Within DFT (r2SCAN), ZrMoZn$_4$ (F$\bar{4}$3m) is found to have a min. optical phonon freq. at Γ (imag. as negative) of 103.8 cm-1.
Within PET-OMat-S (machine-learned potential), Ti$_3$Bi$_2$ (R$\bar{3}$m) is found to have a min. optical phonon freq. at Γ (imag. as negative) of 64.87 cm-1.
Within DFT-PBEsol, Mo2Si3C5 (R3m) (+2% biaxial strain in the (0001) plane) is found to have a min. optical phonon freq. at Γ (imag. as negative) of 75.42 cm-1.
LiYS$_2$ (P$\bar{3}$m1) was studied in PET-OMAD-S (machine-learned potential), where its min. optical phonon freq. at Γ (imag. as negative) equals 101.7 cm-1.
Within PET-OMAD-S (machine-learned potential), SbAlNP (P2221) is found to have a min. optical phonon freq. at Γ (imag. as negative) of -157.1 cm-1.
LaGa$_4$ (I4/mmm) was studied in vdW-DF, where its min. optical phonon freq. at Γ (imag. as negative) equals 20.23 cm-1.
Within hybrid DFT (HSE06), SrTe (strontium telluride) (P6$_3$/mmc) (pressurized to 1.5 GPa) is found to have a min. optical phonon freq. at Γ (imag. as negative) of 84.09 cm-1.
Ag$_2$InGaSe$_2$Te$_2$ (C2) (under biaxial strain of +1% in the (001) plane) was studied in DFT (r2SCAN), where its min. optical phonon freq. at Γ (imag. as negative) equals 23.96 cm-1.
cubic boron nitride (+2% axial strain in the [001] direction) was studied in DFT (r2SCAN), where its min. optical phonon freq. at Γ (imag. as negative) equals 1015 cm-1, its relative permittivity ε$_r$ (electronic contribution, averaged over directions) equals 4.471, its static refractive index n(0) averaged over directions equals 2.114 and its double refraction (n$_e$ − n$_o$) equals 0.025. In the lab, unstrained BN (cubic, F-43m) shows an electronic permittivity of 4.5 (300 K). In the lab, unstrained BN (hexagonal layered (hBN), P63/mmc) shows a size of the birefringence of 0.9 (single crystal, at 250 nm, optically negative, imaging spectroscopic ellipsometry). In the lab, unstrained BN (zincblende, F-43m) shows a refractive index of 2.117 (visible range).
Within DFT (r2SCAN), B$_2$AsSb (R3m) (+3% axial strain in the [1$\bar{1}$00] direction) is found to have a min. optical phonon freq. at Γ (imag. as negative) of 115.0 cm-1, an average lattice thermal conductivity at 300 K of 238.1 W m-1 K-1, a phonon thermal conductivity perpendicular to the c-axis at 300 K of 270.4 W m-1 K-1, a lattice thermal conductivity κ$_L$ along c at 300 K of 173.4 W m-1 K-1 and an average κ$_L$ at 300 K (isotopically pure) of 301.4 W m-1 K-1.
Within MACE-MPA-0 (machine-learned potential), Co3CuAl2 (P4mm) (-1.5% biaxial strain in the (001) plane) is found to have a min. optical phonon freq. at Γ (imag. as negative) of 118.4 cm-1.
Within PET-OMAD-S (machine-learned potential), MgCu4Sn (F-43m) (+1% biaxial strain in the (001) plane) is found to have a min. optical phonon freq. at Γ (imag. as negative) of 65.67 cm-1.
Within DFT (r2SCAN), ZrSi2 (Cmcm) (at 9 GPa) is found to have a min. optical phonon freq. at Γ (imag. as negative) of 174.3 cm-1.
Within PET-MAD-S 1.6 (machine-learned potential), CsRb$_2$BiF$_6$ (R3) is found to have a min. optical phonon freq. at Γ (imag. as negative) of 60.76 cm-1.
Within PET-MAD-S 1.6 (machine-learned potential), CdZn5S4Se2 (P3m1) is found to have a min. optical phonon freq. at Γ (imag. as negative) of 28.16 cm-1.
K2YO6I (Fm-3m) (+3% biaxial strain in the (001) plane) was studied in rVV10, where its min. optical phonon freq. at Γ (imag. as negative) equals 75.91 cm-1.